First-principles data

1. hexagonal Mn3Ge in P63/mmc: r2SCAN+DMFT at 600 K with a fixed double counting DMFT luminous transmittance of a 10 nm thick metallic film 23 %, calculated paramagnetic-state gap in the dynamical mean-field theory calculation of optical properties 0.0 eV, ∫σ_DMFT(ω)dω/∫σ_band(ω)dω for ħω below 0.5 eV 55 %, DMFT absorption coefficient at 5000 nm 23.2 per μm, R(5000 nm) from DMFT 81 %, flat-surface solar absorptivity calculated by DMFT 41 % [lab value: Mn3Ge (phase not stated): band gap 0 eV (a metal, no gap)]
2. rhombohedral Tb2CoOs3 in R-3m: r2SCAN, with independent particles film extinction coefficient at 193 nm 2.10, film n at 193 nm 1.55, thickness for OD 3 at 193 nm 52 nm
3. smithsonite (ZnCO3) in R-3c: HSE06 calculated VBM–CBM gap 5.8 eV
4. tetragonal ZnScGaO4 in P4122: r2SCAN+rVV10 shear modulus of elasticity 78 GPa, E-modulus 205 GPa
5. tetragonal CsAu3Pb4 in P4/mmm: r²SCAN volume 30 A^3/atom
6. (10-11) trigonal VFe4Co surface in P3m1: r²SCAN surface energy σ 2.8 J/m2
7. orthorhombic Ru3Al2Si in Immm, spin-orbit: if heavy: phonons alone in r2SCAN, at 300 K phonon-limited electrical resistivity at 300 K 8.28 micro-ohm cm, 300 K mean free path of conduction electrons 11.2 nm
8. orthorhombic Sr2Au5Zn5 in Cmmm: r2SCAN, with independent particles film extinction coefficient at 248 nm 1.62, film n at 248 nm 1.36
9. orthorhombic Ca(N3)2 in Fddd, gap: HSE06: the Bethe-Salpeter equation (on r2SCAN's bands, from HSE06's gap) excitation energy of the lowest bright exciton (using the HSE06 band gap) 4.44 eV
10. beta-Gd2B4O9: r²SCAN B0 159 GPa
11. cubic Y4IrCd in F-43m: r²SCAN volume 26 A^3/atom
12. cubic YS in Fm-3m: a learned potential, at 300 K with vibrations, on a structure that the potential relaxed and DFT didn't V(300 K) from an ML potential including phonons 20.69 A^3/atom [lab value: volume 20.65 Å³/atom (diffraction)]
13. rhombohedral ZnGaPS in R3m, temperature: 300, grain: 20: r2SCAN+rVV10 phonon thermal conductivity along the c axis at 300 K from r2SCAN Boltzmann transport calculations 36.00 W m-1 K-1
14. rhombohedral Mo3S3Br in R-3: G0W0@r2SCAN G0W0 quasiparticle lifetime of electrons 2 eV above the Fermi level 6.2 fs, G0W0 electron inelastic scattering length at 2 eV 0.9 nm, G0W0 electron inelastic scattering length at 5 eV 0.3 nm, quasihole lifetime at 2 eV from one-shot GW 3.1 fs, hole IMFP at 2 eV (G0W0) 0.4 nm
15. rhombohedral AlSe in R3m: a calculation of effective masses (r2SCAN on HSE06+D3's structure, without spin-orbit coupling) abs(Ec↑ − Ec↓) 0.00 eV, energy of the next band above the CBM at the same k-point, relative to the CBM 1.58 eV, minimum energy spacing between the highest and second-highest valence bands near the band edge 1.40 eV, lowest hole effective mass in any crystal direction 0.19 mₑ, largest principal effective mass of holes 2.66 mₑ, splitting between the spin-up and spin-down valence band maxima 0.00 eV
16. NaCl-type SnP: r²SCAN volume 21 A^3/atom
17. cubic Mg4Rh7P6 in Im-3m: Meep, on r2SCAN+rVV10 wire-grid polarisation extinction ratio for 365 nm light 27.7 dB, wire grid polarizer transmission (365 nm) 66 %
18. tetragonal Sc2SnO2 in I4/mmm: r2SCAN+rVV10, for the best-conducting or the mean polarisation (remark: above a zero of ε1 at 2.49 eV that is too damped to count) first plasmon energy Ep (best-conducting or mean polarisation) 13.24 eV
19. orthorhombic Ni3B in Pnma: r2SCAN, from the Fermi surface mean free-carrier plasma frequency ωpl 3.56 eV
20. InGeTe3 in P-31m, bands: hse06, direction: fastest, kelvin: 300, field: 100, length: 50, height: 0.6: ensemble Monte Carlo (on r2SCAN's valleys corrected by HSE06, with an input set by hand) (remark: with an input chosen by hand) average electron transit velocity for the first 50 nm traveled in a 100 kV/cm field 0.89 10⁷ cm/s, MC-simulated electron mobility μn along the applied field 170 cm2/V·s
21. rhombohedral PbSnO3 in R-3: AMSET without the carriers' screening of phonons (r2SCAN's bands fitted to HSE06's, with spin-orbit coupling) polar optical phonon (POP) fraction of intrinsic hole scattering at 900 K 91 %, ratio of the maximum p-type power factor along the best axis to the worst-axis power factor at the same carrier concentration (AMSET, 900 K) 1.2, maximum p-type power factor along the best axis at 900 K from AMSET 7.4 μW/(cm K²), p-type conductivity at p = 10¹⁹ cm⁻³ and 900 K (AMSET) 2 S/cm, hole drift mobility μ computed using AMSET at a carrier density of 10¹⁹ cm⁻³ and 900 K 1 cm2/V·s
22. tetragonal Cd2SnSiP4 in I-4: r2SCAN+rVV10 a-axis lattice thermal conductivity at 300 K (r2SCAN, phonon BTE) 12.70 W m-1 K-1, b-axis κl at T = 300 K obtained by solving the BTE with the r²SCAN functional 12.70 W m-1 K-1, phonon thermal conductivity along the c axis at 300 K from r2SCAN Boltzmann transport calculations 10.72 W m-1 K-1, phonon mean free path at 50% cumulative lattice thermal conductivity at 300 K (BTE, r2SCAN) 417.8 nm, isotropic average of the lattice thermal conductivity tensor at 300 K without isotopic disorder (phonon Boltzmann equation, r2SCAN meta-GGA) 12.41 W m-1 K-1, four-phonon contribution to the total scattering rate of heat-carrying phonons at 300 K (BTE, r2SCAN) 12.0 %
23. Ti4SiN2 in Cmcm: r²SCAN min. optical phonon freq. (Γ point) 127 cm-1, highest zone-centre vibrational wavenumber excluding the longitudinal-optical (LO) shift 593 cm-1
24. cubic AgIn5S8: HSE06 net magnetic moment μ 0.0 μB/atom